LiYCu4 (space group F-43m) by MACE-MPA-0 (machine-learned potential) -> longitudinal sound speed in the polycrystalline material 4.290 km s⁻¹, transverse sound velocity vt of the polycrystalline aggregate 2.231 km s⁻¹, ΘD (elastic) 297.6 K
CsFr2HF2 (space group C2/m, No. 12) by DFT-PBEsol -> longitudinal sound speed in the polycrystalline material 2.269 km s⁻¹, transverse sound velocity vt of the polycrystalline aggregate 1.246 km s⁻¹, ΘD (elastic) 134.8 K
MnNi2Co (space group R-3m, No. 166) by DFT-PBEsol -> longitudinal sound speed in the polycrystalline material 6.716 km s⁻¹, transverse sound velocity vt of the polycrystalline aggregate 3.679 km s⁻¹, ΘD (elastic) 560.8 K
NiPt3Al8 (space group Pm-3m) by BEEF-vdW -> longitudinal sound speed in the polycrystalline material 4.991 km s⁻¹, transverse sound velocity vt of the polycrystalline aggregate 2.384 km s⁻¹, ΘD (elastic) 310.1 K
ordered NaAlSe1.5S0.5 (space group P1, No. 1) by DFT-PBEsol -> longitudinal sound speed in the polycrystalline material 3.425 km s⁻¹, transverse sound velocity vt of the polycrystalline aggregate 1.979 km s⁻¹, ΘD (elastic) 228.2 K
Al2La6NO (space group Fm-3m, No. 225) by DFT-PBEsol -> longitudinal sound speed in the polycrystalline material 4.606 km s⁻¹, transverse sound velocity vt of the polycrystalline aggregate 2.647 km s⁻¹, ΘD (elastic) 299.6 K
Ti3InB (space group Pm-3m) by PET-OMat-S (machine-learned potential) -> longitudinal sound speed in the polycrystalline material 6.675 km s⁻¹, transverse sound velocity vt of the polycrystalline aggregate 4.051 km s⁻¹, ΘD (elastic) 526.0 K
Ti2C (space group Fd-3m) by PET-OMAD-S (machine-learned potential) -> longitudinal sound speed in the polycrystalline material 7.428 km s⁻¹, transverse sound velocity vt of the polycrystalline aggregate 4.330 km s⁻¹, ΘD (elastic) 607.9 K
SnCoBa2 (space group R3m, No. 160) by DFT-PBEsol -> longitudinal sound speed in the polycrystalline material 2.076 km s⁻¹, transverse sound velocity vt of the polycrystalline aggregate 0.942 km s⁻¹, ΘD (elastic) 93.86 K
MoVGe4 (space group Cmmm, No. 65) by DFT-PBEsol -> longitudinal sound speed in the polycrystalline material 6.346 km s⁻¹, transverse sound velocity vt of the polycrystalline aggregate 3.923 km s⁻¹, ΘD (elastic) 527.3 K
Mg2SnSiP4 (space group I-4) by DFT (r2SCAN) -> longitudinal sound speed in the polycrystalline material 6.324 km s⁻¹, transverse sound velocity vt of the polycrystalline aggregate 3.417 km s⁻¹, ΘD (elastic) 400.4 K
Al2CuLiSeTe3 (space group P1, No. 1) by DFT-PBEsol -> longitudinal sound speed in the polycrystalline material 3.920 km s⁻¹, transverse sound velocity vt of the polycrystalline aggregate 2.052 km s⁻¹, ΘD (elastic) 229.8 K
ZnCuYCa (space group F-43m, No. 216) by PET-OMat-S (machine-learned potential) -> longitudinal sound speed in the polycrystalline material 4.076 km s⁻¹, transverse sound velocity vt of the polycrystalline aggregate 2.195 km s⁻¹, ΘD (elastic) 258.8 K
Nb5VAl2 (space group I4/mmm) by DFT-PBEsol -> longitudinal sound speed in the polycrystalline material 5.809 km s⁻¹, transverse sound velocity vt of the polycrystalline aggregate 2.807 km s⁻¹, ΘD (elastic) 369.0 K
ordered CuGa0.5Al0.5SeS (space group P1, No. 1) by DFT-PBEsol -> longitudinal sound speed in the polycrystalline material 5.154 km s⁻¹, transverse sound velocity vt of the polycrystalline aggregate 2.670 km s⁻¹, ΘD (elastic) 329.5 K
WTaGe2Si2 (space group C2/m, No. 12) by DFT-PBEsol -> longitudinal sound speed in the polycrystalline material 6.123 km s⁻¹, transverse sound velocity vt of the polycrystalline aggregate 3.818 km s⁻¹, ΘD (elastic) 512.3 K
B20 CoSi (space group P213, No. 198) by DFT-PBEsol -> longitudinal sound speed in the polycrystalline material 7.765 km s⁻¹, transverse sound velocity vt of the polycrystalline aggregate 4.327 km s⁻¹, ΘD (elastic) 654.0 K; vs lab value: Debye temperature 625 K (single crystal, from elastic constants, from measured low-temperature elastic constants)
AlZn7 (space group Fm-3m, No. 225) by PET-MAD-S 1.6 (machine-learned potential) -> longitudinal sound speed in the polycrystalline material 3.711 km s⁻¹, transverse sound velocity vt of the polycrystalline aggregate 1.556 km s⁻¹, ΘD (elastic) 214.6 K
Rb2PbZnF6 (space group Fm-3m) by PET-MAD-S 1.6+D3(BJ) (machine-learned potential) -> longitudinal sound speed in the polycrystalline material 4.061 km s⁻¹, transverse sound velocity vt of the polycrystalline aggregate 1.981 km s⁻¹, ΘD (elastic) 256.8 K
SnLa3O (space group Pm-3m, No. 221) by SevenNet-l3i5 (machine-learned potential) -> longitudinal sound speed in the polycrystalline material 3.447 km s⁻¹, transverse sound velocity vt of the polycrystalline aggregate 1.535 km s⁻¹, ΘD (elastic) 174.0 K
RhPS (space group P213, No. 198) by PET-OMAD-S (machine-learned potential) -> longitudinal sound speed in the polycrystalline material 7.007 km s⁻¹, transverse sound velocity vt of the polycrystalline aggregate 4.103 km s⁻¹, ΘD (elastic) 552.2 K
Sn2InCu3Au3Pd3 (space group P-1, No. 2) by DFT-PBEsol -> longitudinal sound speed in the polycrystalline material 3.888 km s⁻¹, transverse sound velocity vt of the polycrystalline aggregate 1.546 km s⁻¹, ΘD (elastic) 207.6 K
GaTa3 (space group Pm-3n, No. 223) by MACE-MPA-0 (machine-learned potential) -> longitudinal sound speed in the polycrystalline material 3.597 km s⁻¹, transverse sound velocity vt of the polycrystalline aggregate 2.076 km s⁻¹, ΘD (elastic) 268.4 K
ordered LaCo2BSi0.5Ge0.5 (space group Amm2, No. 38) by DFT-PBEsol -> longitudinal sound speed in the polycrystalline material 5.553 km s⁻¹, transverse sound velocity vt of the polycrystalline aggregate 3.206 km s⁻¹, ΘD (elastic) 433.9 K
MgCaRb2F6 (space group Fm-3m, No. 225) by SevenNet-0+D3(BJ) (machine-learned potential) -> longitudinal sound speed in the polycrystalline material 5.280 km s⁻¹, transverse sound velocity vt of the polycrystalline aggregate 3.037 km s⁻¹, ΘD (elastic) 401.4 K
Mo2TaVC2 (space group Cm) by DFT-PBEsol -> longitudinal sound speed in the polycrystalline material 5.862 km s⁻¹, transverse sound velocity vt of the polycrystalline aggregate 2.581 km s⁻¹, ΘD (elastic) 376.2 K
TaPbO3 (space group Pm-3m, No. 221) by PET-MAD-S 1.6 (machine-learned potential) -> longitudinal sound speed in the polycrystalline material 5.250 km s⁻¹, transverse sound velocity vt of the polycrystalline aggregate 2.666 km s⁻¹, ΘD (elastic) 374.6 K
AlInBeSe3S (space group P1, No. 1) by DFT-PBEsol -> longitudinal sound speed in the polycrystalline material 4.299 km s⁻¹, transverse sound velocity vt of the polycrystalline aggregate 2.436 km s⁻¹, ΘD (elastic) 284.3 K
Mn8N (space group Fm-3m, No. 225) by MACE-MPA-0 (machine-learned potential) -> longitudinal sound speed in the polycrystalline material 5.567 km s⁻¹, transverse sound velocity vt of the polycrystalline aggregate 2.837 km s⁻¹, ΘD (elastic) 428.6 K
CoVCrSi (space group F-43m, No. 216) by DFT (r2SCAN) -> longitudinal sound speed in the polycrystalline material 7.892 km s⁻¹, transverse sound velocity vt of the polycrystalline aggregate 4.437 km s⁻¹, ΘD (elastic) 656.3 K
AuBa2As (space group Fm-3m, No. 225) by PET-OMAD-S (machine-learned potential) -> longitudinal sound speed in the polycrystalline material 2.988 km s⁻¹, transverse sound velocity vt of the polycrystalline aggregate 1.676 km s⁻¹, ΘD (elastic) 177.8 K
GaAlCa3As4 (space group C2, No. 5) by DFT-PBEsol -> longitudinal sound speed in the polycrystalline material 4.809 km s⁻¹, transverse sound velocity vt of the polycrystalline aggregate 2.761 km s⁻¹, ΘD (elastic) 318.2 K